Computed values

Within PBE, rock-salt silver monochloride (uniaxial strain ∥ [001]: +0.8%) is found to have a strain energy per atom of 0.074 meV per atom and a uniaxial normal stress (compression negative) of 0.169 GPa.

Within revPBE, Cd2SeS in P-4m2 is found to have a computed VBM–CBM gap of 0.84 eV.

ordered W0.5Mo0.5SSe in P-6m2 was studied in GFN1-xTB (tight binding) (remark: doubtful: it relaxed to a cell whose proportions differ from the given one's by over 8%), where its mean atomic volume equals 18.2 A^3/atom.

Within revTPSS, L12 Pt3Ga in Pm-3m (uniaxial strain ∥ [001]: +3%) (remark: doubtful) is found to have a strain energy per atom of 9.279 meV per atom.

Within mBJ, Sn3SeTe2 in C2/m (ε = +1.6% along [010], all other strain components zero) (remark: doubtful: the gap is so narrow that the bands may be crossed or inverted) is found to have a computed lowest direct band-gap energy E_dir of 0.171 eV.

Within PBEsol, ordered Mg0.4Zn0.6O in Imm2 (biaxially strained by -0.75% in the (001) plane) is found to have a conduction-band effective mass of 0.24 m_e.

Within PET-MAD-S 1.6 (machine-learned potential), Ga3PAs2 in Imm2 is found to have a Debye temperature from elastic constants of 347.9 K.

Within PBE, ordered Sn0.25Si0.75 in Fmm2 (keeping the GeSi3 lattice) is found to have a mean distance to the closest neighbouring atom of 2.343 Å and a Sn-site bond length averaged over the 4 nearest neighbours of 2.508 Å.

scandium orthotantalate in I-4m2 (ε = +3% along [100], all other strain components zero) was studied in r2SCAN, where its conduction-band effective mass equals 0.53 m_e.

Measurements on Bi (phase not stated) find a band gap of 0.8 eV (monolayer, planar honeycomb bonded to SiC(0001), topologically nontrivial gap). Within PBEsol, simple cubic Bi in Pm-3m (started as P21/m) is found to have a computed VBM–CBM gap of 0.00 eV.

Experiment gives unstrained Al2O3 (corundum, R-3c) a highest zone-centre phonon of 751 cm⁻¹ (ceramic, Raman backscattering). theta-aluminum(III) oxide in C2/m (uniaxial strain ∥ [001]: +2%) was studied in PBEsol (remark: without LO-TO splitting), where its highest phonon wavenumber at q = 0 (without LO–TO splitting) equals 797 cm^-1.

strontium aluminum tantalate in P4/mmm (biaxially strained by +1.5% in the (110) plane) was studied in mBJ, where its computed lowest direct band-gap energy E_dir equals 2.827 eV.